Calculated properties

At the PBEsol+D3(BJ) level, rhombohedral BeGeAs2 (R3m) (on the lattice of BeSnAs2) shows a density of states within about 0.2 eV of the Fermi level of 0.090 states/eV per atom.

According to revPBE+D3(BJ), rhombohedral sodium lithium fluoride (Na3Li2F5) (R-3m) has a formation energy of -2.97 eV/atom.

At the CHGNet 0.3.0 (machine-learned potential) level, cubic spinel cadmium indium oxide (+1.5% uniaxial strain along [110]) shows a volume of 14.5 Å³/atom. As measured, unstrained CdIn2O4 (Fd-3m) has a volume of 13.75 Å³/atom (diffraction).

At the r²SCAN+D3(BJ) level, orthorhombic disulfur dichloride (Aea2) shows a volume of 26.8 Å³/atom.

At the PBEsol level, B2 caesium iodide shows a shear modulus (Hill average) of 7.95 GPa, a Young's modulus (Hill average) of 19.78 GPa, an elastic constant C11 of 25.02 GPa, an elastic constant C12 of 6.82 GPa and an elastic constant C44 of 7.27 GPa. In the lab, CsI (Pm-3m) shows a shear modulus of 7.2 GPa, a Young's modulus of 18 GPa, a C11 of 24.46 GPa (CsCl type, single crystal, 298 K), a C12 of 6.36 GPa (single crystal, 298 K) and a C44 of 6.29 GPa (CsCl type, single crystal, 298 K, adiabatic).

At the PBEsol level, monoclinic V-W compound V2W3 (C2/m) (+3.6% uniaxial strain along [001]) (remark: doubtful) shows an energy relative to the unstrained cell of 12.87 meV/atom.

At the RPBE level, trigonal Co5Ni3SiGe3 (P3m1) shows a density of states within about 0.4 eV of the Fermi level of 0.824 states/eV per atom, a spin polarisation near the Fermi level of -9.30 % and a largest spin moment on one atom of 0.445 μB.

According to HSE06, orthorhombic Ge2TeSe (Pmc21) has a computed smallest direct gap of 0.962 eV.

According to SCAN, hexagonal Co-Pd compound CoPd3 (P63/mmc) (on the lattice of CoNi3) has a magnetic moment of 0.78 μB/atom. As measured, unstrained CoPd3 (phase not stated) has a saturation moment per atom of 0.85 μB (extrapolated to 0 K and infinite field, magnetic induction).

At the EAM (force field) level, bcc Fe (Im-3m) (+1% biaxial strain in the (001) plane) shows a volume of 11.9 Å³/atom. In experiments on unstrained Fe (Im-3m), the volume is 11.76 Å³/atom (298 K, diffraction).

According to r²SCAN+rVV10, orthorhombic H2SeO4 (P212121) (-0.5% uniaxial strain along [010]) has a computed smallest direct gap of 4.261 eV.

According to PBE+D3(BJ), monoclinic Mo2V2S7Se (Pm) (-3% uniaxial strain along [001]) has a magnetic moment of 0.11 μB/atom.

At the PBEsol level, RuCoPtSi6 (Imm2) (+0.75% biaxial strain in the (100) plane) shows a density of states within about 0.2 eV of the Fermi level of 0.224 states/eV per atom, an energy relative to the unstrained cell of 1.411 meV/atom and a mean in-plane stress, positive in tension of 2.109 GPa.

At the PBEsol level, trigonal In4AlBN6 (P3m1) (at 12 GPa) shows a lattice constant a of 3.263 Å, a lattice constant c of 15.92 Å, a density of 6.572 g/cm³, a mean distance to the nearest neighbour of 1.912 Å, a shortest distance from In to its first shell of neighbours of 2.067 Å and a longest distance from In to its first shell of neighbours of 2.116 Å.

At the GFN1-xTB (tight binding) level, Co2Ni3Si10 (I4/mmm) (-0.75% biaxial strain in the (001) plane) shows a volume of 14.3 Å³/atom.

At the rVV10 level, monoclinic Ge4STeSe2 (Pm) (-1% biaxial strain in the (001) plane) shows a longest distance from Te to its first shell of neighbours of 2.871 Å and a strain normal to the (001) plane of 0.612 %.